According to mTASK, As_Sn (2-fold site) in Ca1 O4 Sn2 [No. 74] (dopant: As, 25%) has a calculated largest eigenvalue gap in the neighborhood of the Fermi level of 1.931 eV and a calculated E_gap (HOMO-LUMO) of 1.931 eV. At the DFT (PBEsol) level, the As1 Ba1 Cd1 F1(100) surface [No. 129] (t_film = 13.1 Å) shows an ionization energy of 3.55 eV. At the DFT (r2SCAN) level, neutral S_Sn in Pb3 S4 Sn1 [No. 2] (pure-element reservoirs, 32-atom supercell) (remark: doubtful) shows a ΔE_f of 1.33 eV. At the hybrid DFT (HSE06) level, a neutral Ti vacancy in TaTi4C5 [I4/m] (30-atom cell, from the pure elements) (remark: doubtful: it includes the strain energy of another functional's geometry) shows a ΔE_f of 9.02 eV. At the DFT (PBEsol) level, O substituting for Cl in Rb2MnCl6 [Fm-3m] (1 in 24) shows a total spin moment m_s of the cell of 11 μB and a highest spin moment of any atom of 2.787 μB. At the SevenNet-l3i5 (machine-learned potential) level, Mg2 S1 Se1 Te6 Zn6 [No. 8] shows a formation enthalpy of -0.67 eV/atom. At the DFT (PBEsol) level, Ni2 Se3 [No. 167] shows a density of states N(E) averaged over approximately E_F ± 0.4 eV of 0.586 states/eV per atom. According to rev-vdW-DF2, PdCu3N [Pm-3m] has a density of states N(E) averaged over approximately E_F ± 0.4 eV of 0.121 states/eV per atom. At the DFT (r2SCAN) level, InAlPAs [P2221] shows an elastic Debye temperature θ_D of 346.6 K. At the hybrid DFT (HSE06) level, O12 Rh2 Y5 [No. 12] shows a mean atomic volume of 13.0 Å³ per atom. At the DFT (r2SCAN) level, the Ag4 Rh1 Sc5(101) surface [No. 123] (t_film = 6.5 Å) (remark: doubtful) shows a density of states N(E) averaged over approximately E_F ± 0.2 eV of 0.818 states/eV per atom. According to sX-LDA, the Al2 Ga1 N3(10-10) surface [No. 157] (t_film = 4.7 Å) has an ionization energy of 6.08 eV. According to DFT (PBEsol), WMo2CrC4 [Imm2] has a mean atomic volume of 9.7 Å³ per atom. At the PET-MAD-S 1.6 (machine-learned potential) level, Sb_Si in Ga2 La1 Si2 [No. 164] (on 1 of 18 sublattice sites) shows an energy of substitution of -0.16 eV. In the lab, bulk Ga1 O4 Ta1 (P2/c) shows a band gap of 4.61 eV (powder, diffuse reflectance). At the HISS level, the Ga1 O4 Ta1(010) surface [No. 60] (t_film = 11.6 Å) shows a calculated band gap of 5.72 eV. According to DFT (r2SCAN), Bi1 In3 S6 [No. 11] has a formation enthalpy of -0.68 eV/atom.